Simulation summary

Calculations on CaRh3P2 [C2/m] with r²SCAN yield a volume of 15.4 Å³/atom.
With r²SCAN+rVV10, we obtain for C6H5N2O6Rb [P2_1/c] a volume of 10.6 Å³/atom. When it is measured, the volume is 11.29 Å³/atom (293 K, diffraction).
With r²SCAN, we obtain for Rb4Pb9 [P21/m] a volume of 42.5 Å³/atom. In the lab, Rb4Pb9 (P21/m) shows a volume of 40.26 Å³/atom (diffraction).
Calculations on BaSr2F [Fd-3m] with r²SCAN+rVV10 yield a volume of 45.5 Å³/atom.
With r²SCAN+rVV10, we obtain for AuSbSe [Pca2_1] a volume of 26.0 Å³/atom.
Calculations on CrMn2ZnN [P4/mmm] with r²SCAN yield a volume of 12.3 Å³/atom.
With r²SCAN+rVV10, we obtain for Y3SnTe2 [C2/c] a volume of 29.4 Å³/atom.
With r²SCAN, we obtain for SrRhPdSi2 [I-4m2] a volume of 18.1 Å³/atom.
Calculations on BaFe(PO4)(OH) [P212121] with r²SCAN+U yield a volume of 12.3 Å³/atom.
Calculations on Sc2Fe3Pt [P6_3/mmc] with r²SCAN yield a volume of 15.4 Å³/atom.
With r²SCAN+U+rVV10, we obtain for Rb2WSCl5 [I4mm] a volume of 26.9 Å³/atom.
Calculations on TlPbPS4 [P2_1/m] with r²SCAN+rVV10 yield a volume of 24.9 Å³/atom. When TlPbPS4 (Pnma) is measured, the volume is 25.05 Å³/atom (293 K, diffraction).
Calculations on ordered KTe0.5S1.5 [P2_1/c] with r²SCAN+rVV10 yield a volume of 30.9 Å³/atom. Experimentally, it has a volume of 31.75 Å³/atom (293 K, diffraction).
With r²SCAN, we obtain for Ca3Pt4Al4 [I-43m] a volume of 20.8 Å³/atom.
Calculations on Sr2Sc4As3O2 [I4/mmm] with r²SCAN yield a volume of 19.9 Å³/atom.
With r²SCAN+rVV10, we obtain for La4AuSe2S [P2/m] a volume of 28.0 Å³/atom.
Calculations on Ta2Pd [P4/nmm] with r²SCAN yield a volume of 16.9 Å³/atom.
Calculations on TiPd5Si [P4/mmm] with r²SCAN yield a volume of 14.9 Å³/atom.
With r²SCAN, we obtain for YAgF4 [Cmmm] a volume of 17.2 Å³/atom.
Calculations on Ba3NI3 [C2/m] with r²SCAN+rVV10 yield a volume of 40.2 Å³/atom.
With r²SCAN, we obtain for Sr5Co [Pnma] a volume of 46.8 Å³/atom.
With r²SCAN, we obtain for Ca2AgAu3Sn4 [P-4m2] a volume of 24.2 Å³/atom.
With r²SCAN, we obtain for Rb2NpF7 [C2/c] a volume of 16.2 Å³/atom.
With r²SCAN, we obtain for YPd4Ga6 [P-6m2] a volume of 16.8 Å³/atom.
Calculations on Rb3NbPo4 [I-43m] with r²SCAN+rVV10 yield a volume of 43.7 Å³/atom.
Calculations on Fr5H3Br2 [C2/m] with r²SCAN+rVV10 yield a volume of 39.9 Å³/atom.
Calculations on Na3Ho2BiO6 [C2/m] with r²SCAN yield a volume of 14.0 Å³/atom.
With r²SCAN+rVV10, we obtain for C14H9Cu2N5S2 [P-1] a volume of 10.7 Å³/atom.
With r²SCAN+rVV10, we obtain for AgMg2SnSe4 [I-42m] a volume of 27.8 Å³/atom.
With r²SCAN, we obtain for Sr4Pt3Zn [Pmm2] a volume of 27.5 Å³/atom.
Calculations on AgMn5Br12 [C2/m] with r²SCAN+U+rVV10 yield a volume of 26.9 Å³/atom.
With r²SCAN+rVV10, we obtain for Ba10In2N3 [C2/m] a volume of 35.3 Å³/atom.